formula	symmetry	system	expt.	theory	average volume per atom [Å^3/atom]
hexagonal Ti3Pd13	#187	-	-	PBEsol	14.5
PbCd2SSe2	P3m1	-	-	PBEsol	23.2
Mg6GeO8	Fm-3m	-0.8% biaxial strain in the (001) plane	-	rigid-ion Morse (force field)	10.1
monoclinic C14H24Si2	#12	external pressure of 0.5 GPa	C14H24Si2 (C2/m) at ambient pressure: volume 10.27 Å³/atom (173 K, diffraction)	HSE06+D3	9.3
orthorhombic C2N2S	#61	ε_biax = +3% in the (100) plane	unstrained C2N2S (Pbca): volume 18.88 Å³/atom (diffraction)	PET-OMat-S+D3(BJ) (machine-learned potential)	17.7
monoclinic LuC2 (lutetium dicarbide)	#15	-	-	PBEsol	12.4
hexagonal RuSn8	#189	-	-	SG4	24.5
Zr8Co2N	C2/m	-2.4% uniaxial strain along [010]	-	SevenNet-0 (machine-learned potential)	18.9